{"formula": "PbZn₂GeO₄", "case": "free-standing 2D crystal", "xc": "DFT-PBE", "calculated bandgap [eV]": 1.77}
{"formula": "LaYO3", "sg": "C2/m", "xc": "DFT-HSE06", "calculated bandgap [eV]": 5.38}
{"formula": "InGaSe2", "sg": "P3m1", "xc": "PBEsol+D3", "calculated bandgap [eV]": 0.25}
{"formula": "Sn₃MgO₄", "sg": "Pmm2", "case": "free-standing 2D crystal, 1 monolayer", "xc": "DFT-HSE06", "calculated bandgap [eV]": 3.52}
{"formula": "TiZrHfN₃(010) slab", "sg": "Imm2", "case": "6.7 Å slab", "xc": "revPBE", "calculated bandgap [eV]": 0.00}
{"formula": "alpha-NaFeO2-type BiKS₂(11-20) slab", "case": "10.2 Å slab", "experimental value": "bulk BiKS2 (R-3m): band gap 1.55 eV (powder, diffuse reflectance)", "xc": "PBE0@PBE", "calculated bandgap [eV]": 2.49}
{"formula": "Mo₂NbTi(010) slab", "sg": "Imm2", "case": "8.8 Å slab", "xc": "WC", "calculated bandgap [eV]": 0.00}
{"formula": "SnZnBr₆", "case": "free-standing 2D crystal", "xc": "DFT-PBEsol", "calculated bandgap [eV]": 2.08}
{"formula": "Sc₃BiSeTe₅", "sg": "Cm", "case": "free-standing 2D crystal, 2 layers thick", "xc": "DFT (LDA)", "calculated bandgap [eV]": 0.25}
{"formula": "Ru₂LaP₂", "sg": "I4/mmm", "experimental value": "band gap 0 eV (a metal, no gap)", "xc": "DFT-PBEsol", "calculated bandgap [eV]": 0.00}
{"formula": "TaNaO₃(11-20) slab", "sg": "R3c", "case": "11.0 Å slab", "experimental value": "TaNaO3 (perovskite): band gap 4.0 eV (undoped photocatalyst)", "xc": "PBE0@PBE", "calculated bandgap [eV]": 5.53}
{"formula": "ilmenite SnCdO₃(11-20) slab", "sg": "R-3", "case": "5.5 Å slab", "experimental value": "bulk SnCdO3 (ilmenite, R-3): band gap 3.07 eV", "xc": "PBE0", "calculated bandgap [eV]": 3.47}
{"formula": "NbSbO₅", "sg": "Cc", "xc": "DFT-PBEsol", "calculated bandgap [eV]": 2.10}
{"formula": "Ga3PAs2", "sg": "Imm2", "xc": "HSE06@PBE", "calculated bandgap [eV]": 1.71}
{"formula": "NaH(110) slab", "sg": "Fm-3m", "case": "6.8 Å slab", "xc": "DFT-HSE06", "calculated bandgap [eV]": 3.84}
{"formula": "NiMgKO₆I(11-20) slab", "sg": "P312", "case": "10.4 Å slab", "xc": "DFT-r2SCAN", "calculated bandgap [eV]": 0.52}
{"formula": "Mg2CdZnO4", "sg": "Cm", "case": "(010) surface, 8.4 Å film", "xc": "DFT-r2SCAN", "calculated bandgap [eV]": 2.05}
{"formula": "alpha-GeS", "case": "free-standing 2D crystal, 1 monolayer", "experimental value": "GeS (Pnma): band gap 1.6 eV (nanostructure, 60 layers, absorption edge)", "xc": "PBE0@PBE", "calculated bandgap [eV]": 2.97}
{"formula": "CrOCl", "sg": "Pmmn", "case": "free-standing 2D crystal, 2 layers thick", "experimental value": "bulk CrOCl (Pmmn): band gap 2.8 eV", "xc": "DFT-HSE06", "calculated bandgap [eV]": 3.32}
{"formula": "L10 PtCo(110) slab", "case": "7.6 Å slab", "experimental value": "bulk PtCo (phase not stated): band gap 0 eV (metallic, no gap)", "xc": "DFT-PBE", "calculated bandgap [eV]": 0.00}
{"formula": "rutile SnO₂(110) slab", "sg": "P4₂/mnm", "case": "10.1 Å slab", "experimental value": "bulk SnO2 (P42/mnm): band gap 3.6 eV (0 K)", "xc": "DFT-r2SCAN", "calculated bandgap [eV]": 1.13}
{"formula": "Bi4Se4I3Br", "sg": "Pm", "xc": "DFT-PBEsol", "calculated bandgap [eV]": 1.32}
{"formula": "Bi4Sb4S6Te3Se3", "sg": "Pm", "xc": "HSE06@PBE", "calculated bandgap [eV]": 0.55}
{"formula": "Cr₂Si₂TeS₅", "case": "free-standing 2D crystal", "xc": "DFT-PBE", "remark": "not the ground state", "calculated bandgap [eV]": 1.00}
{"formula": "rock-salt NaCl", "sg": "Fm-3m", "experimental value": "band gap 8.97 eV", "xc": "PBE0@PBE", "calculated bandgap [eV]": 7.28}
{"formula": "CdZn₃Te₂Se₂", "sg": "Cmm2", "xc": "GLLB-SC", "calculated bandgap [eV]": 1.42}
{"formula": "wurtzite AlSb(11-20) slab", "case": "8.8 Å slab", "experimental value": "bulk AlSb (phase not stated): band gap 1.6 eV (indirect, conduction minimum at X)", "xc": "PBE+D3(BJ)", "calculated bandgap [eV]": 1.29}
{"formula": "BaSrTi2O6", "sg": "Imm2", "experimental value": "BaSrTi2O6 (alloy, Pm-3m): band gap 3.46 eV (film, optical absorption edge)", "xc": "r²SCAN0", "calculated bandgap [eV]": 4.63}
{"formula": "Ge₅SSe₂Te₂(010) slab", "sg": "Cm", "case": "8.0 Å slab", "xc": "DFT-HSE06", "calculated bandgap [eV]": 0.90}
{"formula": "SnSSe", "sg": "P2/m", "case": "free-standing 2D crystal, 5 layers thick", "experimental value": "SnSSe (alloy, P-3m1): band gap 1.59 eV (nanostructure, diffuse reflectance)", "xc": "optB88-vdW", "calculated bandgap [eV]": 0.70}
{"formula": "brucite MgH₂O₂", "case": "free-standing 2D crystal, 3 layers thick", "xc": "HSE06@PBE", "calculated bandgap [eV]": 5.03}
{"formula": "AlGaSc₂O₆", "sg": "R3", "xc": "PBE+rVV10L", "calculated bandgap [eV]": 4.46}